DFT results

AM05 gives tetragonal Mo₃NbTa (space group I4mm, No. 107) a mean atomic volume of 16 Å^3/atom.
HSE06+D3(BJ) predicts that monoclinic AlGaTe₃ (space group P2₁/m, No. 11) (remark: without LO-TO splitting) has a highest-frequency Γ mode without LO–TO splitting of 316 cm-1.
DFT-PBEsol gives tetragonal As₂KPt₂ (space group I4/mmm, No. 139) a lowest q = 0 optical phonon frequency ν_opt (minus sign if imaginary) of -49.81 cm-1.
DFT-PBEsol gives tetragonal AlCu₂Ti (space group P4/mmm, No. 123) a phonon contribution to the basal-plane electrical resistivity at 300 K of 40.55 micro-ohm cm, a phonon-limited resistivity along the c axis at 300 K of 15.83 micro-ohm cm, a λ of 0.452 and an electron MFP at 300 K of 3.671 nm.
DFT (r2SCAN) predicts that Mg2HgZnS4 (space group P3m1) (remark: without LO-TO splitting) has a highest-frequency Γ mode without LO–TO splitting of 385 cm-1.
HISS predicts that tetragonal AuPd₂Zn₃ (space group P4/mmm, No. 123) (at a pressure of 2.5 GPa) has a computed bandgap energy of 0.0 eV.
DFT (LDA) gives tetragonal lutetium orthotantalate (space group I4₁/a, No. 88) (remark: doubtful: it includes the strain energy of another functional's geometry) a heat of formation of -3.6 eV/atom.
DFT (r2SCAN) gives orthorhombic Ge₃Y (space group Cmcm, No. 63) (uniaxial strain ε = -1% along [010]) a distance from yttrium to the furthest atom in its first coordination sphere of 3.243 Å and a mean transverse normal strain of 0.235 %.
r2SCAN+D3(BJ) gives triclinic AgInP₂SSe₅ (space group P1, No. 1) an effective mass of electrons of 0.24 m₀.
rVV10 gives triclinic AuHS (space group P1̄, No. 2) (remark: doubtful: it relaxed to a cell whose proportions differ from the given one's by over 8%) a mean atomic volume of 19 Å^3/atom.
r2SCAN+D3(BJ) gives trigonal Br₆Mo (space group P3̄1m, No. 162) (at a pressure of 1.5 GPa) (remark: without LO-TO splitting) a highest-frequency Γ mode without LO–TO splitting of 240 cm-1.
HSEsol predicts that rhombohedral Li₄RaSb₂ (space group R3̄m, No. 166) (ε_biax = +0.5% in the (0001) plane) has a computed minimum vertical band gap of 1.569 eV, an elastic strain energy of 0.337 meV per atom and an average in-plane normal stress (+ tensile, − compressive) of 0.417 GPa.
rev-vdW-DF2 gives tetragonal AsO₄Sb (space group I4₁/a, No. 88) a heat of formation of -1.3 eV/atom.
GFN1-xTB (tight binding) predicts that zinc-blende GaN (space group F-43m) (-3% uniaxial strain along [111]) has a mean atomic volume of 13 Å^3/atom. When unstrained GaN (P63mc) is measured, the volume is 11.52 Å³/atom (diffraction).
DFT-PBEsol gives α-magnesium dihydride (at a pressure of 3 GPa) (remark: doubtful: two programs disagree under PBEsol) a linear CTE α_avg (300 K) of 0.932 ×10⁻⁶ K⁻¹.
DFT (r2SCAN) predicts that tetragonal IrPtW₂ (space group P4/mmm, No. 123) has a mean atomic volume of 15 Å^3/atom.
hybrid DFT (HSE06) predicts that tetragonal Bi₂Mg₄NaSb (space group P4/mmm, No. 123) has a computed minimum vertical band gap of 0.799 eV.
TASK predicts that InGaTe5 (space group I-4) has an effective mass of electrons of 0.26 m₀.
DFT-PBEsol gives tetragonal Ga₄HfSc₃Ta₄ (space group I4mm, No. 107) (uniaxial strain ε = -3% along [100]) a mean atomic volume of 18 Å^3/atom.
DFT-PBEsol gives tetragonal HfNbO₄ (space group I4̄m2, No. 119) (at a pressure of 16 GPa) a bulk resistivity × MFP, c direction of 20.40 10⁻¹⁶ Ω m².
vdW-DF3-opt2 gives trigonal Cl₂Mg₂S (space group P3̄m1, No. 164) a mean atomic volume of 20 Å^3/atom.
PET-MAD-S 1.6 (machine-learned potential) predicts that BaLaAg2Sb2 (space group P-3m1) has a lowest q = 0 optical phonon frequency ν_opt (minus sign if imaginary) of 36.86 cm-1.
GAM predicts that tetragonal AlY₃Zn₂ (space group P4/mmm, No. 123) has a mean atomic volume of 23 Å^3/atom.
vdW-DF3-opt2 gives cubic BiGa₄P₃ (space group P4̄3m, No. 215) a computed bandgap energy of 0.0 eV.